Calculated properties

* trigonal CdZn5Te6 (space group P3m1): PBE0@PBE calculated band gap 2.30 eV
* rhombohedral TaWC2 (space group R-3m), +1.2% uniaxial strain parallel to [1-100]: rev-vdW-DF2 mean Fermi velocity 7.257 10⁵ m/s
* rhombohedral antimony(III) selenide (space group R-3m): revTPSS calculated band gap 0.00 eV [measured: Sb2Se3 (Pnma): band gap 1.2 eV (300 K)]
* FeCo2Au4 (space group R-3m): DFT-PBE density of states within about 0.2 eV of the Fermi level 1.060 states/eV per atom, spin polarisation near the Fermi level -72.75 %, largest spin moment on one atom 2.925 μB
* rhombohedral Sr2Ni6Au3 (space group R-3c): DFT-PBE net moment 0.24 μB per atom
* trigonal GeSiO4 (space group P321), at p = 3 GPa: SCAN volume 15.5 Å³ per atom
* trigonal Rb2PtC2 (space group P-3m1), using the Cs2PtC2 cell parameters: DFT (r2SCAN) (remark: without LO-TO splitting) top optical phonon 1792 cm⁻¹ [measured: unstrained Rb2PtC2 (P-3m1): highest zone-centre phonon 1833 cm⁻¹ (powder, Raman)]
* tetragonal rutile stannic oxide, +3% uniaxial strain parallel to [001]: PBE0@PBE calculated band gap 3.26 eV [measured: unstrained SnO2 (rutile, P42/mnm): band gap 3.8 eV (powder, UV-vis-NIR diffuse reflectance)]
* Tl4C2TeSe (space group R3m): DFT-PBEsol volume 25.4 Å³ per atom
* orthorhombic TaSiCSn (space group Pmm2): DFT-PBE density of states within about 0.2 eV of the Fermi level 0.540 states/eV per atom, mean Fermi velocity 3.782 10⁵ m/s
* trigonal InGe2SbTe5 (space group P3m1): DFT (LDA) (remark: doubtful: it includes the strain energy of another functional's geometry) energy of formation -0.13 eV per atom
* cubic cupric sulfide (space group Fm-3m), using the CuSe cell parameters: DFT-PBEsol density of states within about 0.2 eV of the Fermi level 0.613 states/eV per atom, mean Fermi velocity 6.803 10⁵ m/s
* tetragonal MnFe2BGe (space group I4/mcm): DFT-PBE largest spin moment on one atom 2.660 μB
* monoclinic Pb5ZnS4Se2 (space group C2/m): DFT-PBE density 6.982 g/cm³, mean distance to the nearest neighbour 2.699 Å, lattice constant a 22.07 Å, lattice constant b 4.314 Å, lattice constant c 7.239 Å, β of the conventional cell 106.7 °
* monoclinic WMoTe4 (space group P2_1/m): optB88-vdW (remark: doubtful: it includes the strain energy of another functional's geometry) energy of formation -0.03 eV per atom
* PbSnSe2 (space group R-3m), +3.6% uniaxial strain along [11-20], other dimensions held: DFT-PBE calculated band gap 0.00 eV